Simulation summary

formula  symmetry  system  experimental value  theory  remark  result
ordered In1.5Ga0.5O3  R3  -  -  HSE06 hybrid DFT  -  calculated minimum direct energy gap 3.124 eV
α-vanadium pentoxide  Pmmn  +3% biaxial strain in the (100) plane, other dimensions held  unstrained V2O5 (Pmmn): smallest direct gap 2.3 eV (powder, diffuse reflectance)  DFT-LDA  doubtful: it relaxed to a cell whose proportions differ from the given one's by over 8%  calculated minimum direct energy gap 1.855 eV
CuGa3As2Te2  P-4m2  -  -  B1WC  -  calculated minimum direct energy gap 0.938 eV
InGa5P5Sb  P3m1  -  -  HSE06 hybrid DFT  -  calculated minimum direct energy gap 0.447 eV; hole effective mass (harmonic mean over directions) 0.214 m0
SrO2 (strontium peroxide)  Pa-3  -  -  TPSS  -  calculated minimum direct energy gap 3.361 eV
K3InBr4  I4/mmm  +1.2% biaxial strain in the (001) plane  -  GW (G0W0 from PBEsol)  -  calculated minimum direct energy gap 3.927 eV
Mg2AuAlTe4  I-42m  -  -  HSE06 hybrid DFT  -  calculated minimum direct energy gap 2.039 eV
ordered Mg0.2Cd0.8O  I-4  -0.75% uniaxial strain along [001]  -  PBEsol0+SOC  -  calculated minimum direct energy gap 2.231 eV; E_strain 0.081 meV per atom; uniaxial stress (tension positive) -0.230 GPa
ordered In0.2Al0.8As0.8Sb0.2  I-4m2  on the lattice of GaAl4As4Sb  -  HISS  -  calculated minimum direct energy gap 2.029 eV
AlN (aluminum nitride)  F-43m  -2% uniaxial strain along [110]  AlN (F-43m): smallest direct gap 5.93 eV (film, spectroscopic ellipsometry)  evGW0@r2SCAN  -  calculated minimum direct energy gap 6.400 eV
Mg2CdZnSe4  P3m1  -  -  HSE06 hybrid DFT  -  calculated minimum direct energy gap 2.354 eV
Na4Zr2Se3S3  Cm  -  -  vdW-DF2  -  calculated minimum direct energy gap 1.287 eV